Within DFT-r2SCAN, orthorhombic In2O5Te(001) surface (Pnma) is found to have a surface energy of 0.61 J/m².

Within r²SCAN+rVV10, cubic BiIn (F-43m) is found to have a magnetic moment of 0.00 μB per atom.

triclinic Ag3AuO24Ru2S6 (P-1) was studied in DFT-r2SCAN, where its volume equals 13.0 Å³ per atom.

triclinic BaO4Pt2 (P-1) (no spin) was studied in DFT-r2SCAN, where its volume equals 15.1 Å³ per atom.

Within DFT-r2SCAN, triclinic AlLiO8Si3 (P-1) is found to have a bulk modulus of 72 GPa.

Ag (Cm) (no spin) was studied in r²SCAN+rVV10, where its formation energy equals 0.06 eV per atom.

Within DFT-r2SCAN, tetragonal CuHgPd6RhRuSc10 (P4mm) is found to have a shear modulus of 44 GPa and a Young's modulus of 118 GPa.

hexagonal CoSn8 (P-62m) was studied in r²SCAN+rVV10, where its magnetic moment equals 0.00 μB per atom.

orthorhombic AgCaO4P (Cmcm) was studied in DFT-HSE06, where its calculated least direct gap equals 4.77 eV.

Within DFT-r2SCAN, orthorhombic Ba2Pd6Si (Immm) is found to have a magnetic moment of 0.00 μB per atom.

Within r²SCAN+U, orthorhombic FeLi2MnO4 (Imma) is found to have a formation energy of -2.02 eV per atom.

Within DFT-r2SCAN, tetragonal CuGa4NbTiZn(100) surface (P4/mmm) is found to have a surface energy of 1.62 J/m².

tetragonal As2LiNaZn2 (I-42d) was studied in DFT-r2SCAN, where its volume equals 18.8 Å³ per atom.

ThPd2 (I4/mmm) was studied in DFT-r2SCAN, where its volume equals 20.9 Å³ per atom.

tetragonal Co3Pd4Rh2 (I4/mmm) was studied in DFT-r2SCAN, where its shear modulus equals 79 GPa and its Young's modulus equals 208 GPa.

MnV4O8(AsO4)3 (P-4) was studied in r²SCAN+rVV10, where its magnetic moment equals 0.00 μB per atom.

1T-PtSe2 (P-3m1) was studied in r²SCAN+rVV10, where its formation energy equals -0.44 eV per atom.

Within DFT (LDA), hexagonal CdHf2N2Sc(10-10) surface (P63/mmc) is found to have a work function of 3.94 eV.

monoclinic Cl2Hg3O2 (P21/c) was studied in r²SCAN+rVV10, where its volume equals 21.2 Å³ per atom. In the lab, it shows a volume of 19.73 Å³/atom (diffraction).

Within DFT-r2SCAN, tetragonal Ba5F2O11Sc2Sn2 (I4/mmm) is found to have a mean surface energy of the equilibrium shape of 0.59 J/m², a share of the equilibrium shape on its main form of face of 61 %, a flatness of the equilibrium shape of 3.36, an elongation of the equilibrium shape of 1 and a formation energy of a 5 nm particle of -3.025 eV per atom.

triclinic Au2Cl30Na8Te5 (P-1) was studied in r²SCAN+rVV10, where its volume equals 26.6 Å³ per atom.

Within r²SCAN+rVV10, triclinic BeF2(010) surface (P-1) is found to have an ionization energy of 8.68 eV.

Within DFT-r2SCAN, rhombohedral Ga2Ir5Sr2(01-15) surface (R-3m) is found to have a surface energy of 1.57 J/m².

tetragonal Ir2Mg2Zn (I4/mmm) was studied in DFT-r2SCAN, where its magnetic moment equals 0.00 μB per atom.

cubic Ga6IrNa4Pt6 (Im-3m) was studied in DFT-r2SCAN, where its shear modulus equals 44 GPa and its Young's modulus equals 116 GPa.

cubic Cu3Ni(111) surface (Pm-3m) (no spin) was studied in DFT-r2SCAN, where its surface energy equals 1.73 J/m².

monoclinic Ca2Li3N4P (C2/m) was studied in HSEsol, where its calculated least direct gap equals 3.20 eV, its density equals 2.92 g/cm³ and its energy above competing phases equals 32 meV/atom.

Within DFT-r2SCAN, orthorhombic Ba4Cu5FeO14Y2 (Cmmm) is found to have a density of 6.36 g/cm³, an energy above competing phases of 21 meV/atom, a cohesive energy of 5.23 eV/atom and a states at Fermi level of 0.14 per eV per atom.

trigonal AlMnO7Re (P-3) was studied in r²SCAN+U+rVV10 (remark: the magnetic order is undecided), where its magnetic moment equals 0.30 μB per atom.

tetragonal S2Ta3Zr (P4/nmm) (no spin) was studied in vdW-DF3-opt2, where its formation energy equals -0.84 eV per atom.

Ta6S (C2/c) was studied in DFT-r2SCAN, where its shear modulus equals 82 GPa and its Young's modulus equals 217 GPa.

The (011) surface of Mg5InAl9Te20 (P1) was studied in r²SCAN+rVV10, where its surface energy equals 0.56 J/m².